SrCu2B2O6 in I4/mcm by DFT (PBE) (remark: not the ground state) -> lattice constant a 9.107 Å, lattice parameter c 6.882 Å, ρ 3.868 g cm⁻³, ⟨dNN⟩ 1.600 Å, shortest Cu nearest-neighbour distance 1.946 Å, longest Cu bond length in the first coordination shell 1.970 Å [measured: a = 9.001, c = 6.655 Å (diffraction); SrCu2B2O6 (tetragonal, I-42m): density 4.1 g/cm³]
Au7In3 in C2 by revTPSS -> volume per atom 18.2 Å³/atom [measured: Au7In3 (P-3): volume 18.32 Å³/atom (diffraction)]
BiScO3 in R3c by PET-OMat-S (machine-learned potential) -> volume per atom 14.1 Å³/atom [measured: BiScO3 (C2): volume 13.73 Å³/atom (diffraction)]
Ge5Si3 in P3m1 by PET-MAD-S 1.6 (machine-learned potential) -> volume per atom 21.7 Å³/atom
W2NbCrN4 in P3m1 by r2SCAN+SOC -> DOS near EF (about ±0.4 eV) 0.467 states/eV per atom
Pb6C5Ge in P31m by MACE-MPA-0 (machine-learned potential) -> heat of formation 1.26 eV atom⁻¹
LaFeO3 in Pm-3m by MS2 -> total magnetic moment per atom 0.20 μB/atom [measured: LaFeO3 (orthorhombic perovskite, Pnma): saturation moment per atom 0.0088 μB (single crystal, in a saturating field, weak ferromagnetic moment of canted antiferromagnet)]
Sn4S5Se3 in R3m, -2.25% uniaxial strain along [1-100] by DFT-LDA -> computed lowest direct bandgap 0.389 eV [measured: unstrained SnS1.25Se0.75 (alloy, P-3m1): optical gap 1.71 eV (300 K, piezoreflectance)]
rock-salt BaSe in Fm-3m, +3.6% uniaxial strain along [111] by DFT (PBEsol) -> static εr 14.2 [measured: unstrained BaSe (Fm-3m): static permittivity 10.7]
LuSbAs in C2, +3% uniaxial strain along [010], other dimensions held by PET-OMat-S (machine-learned potential) -> strain energy per atom 9.554 meV/atom, σ (uniaxial, tension positive) 4.002 GPa
MnTe in P63/mmc, +3% biaxial strain in the (11-20) plane, other dimensions held by DFT (PBEsol) (remark: doubtful) -> DOS near EF (about ±0.2 eV) 0.263 states/eV per atom
LiNO3 in R3m by PBE+D3 -> electron effective mass 2.06 m_e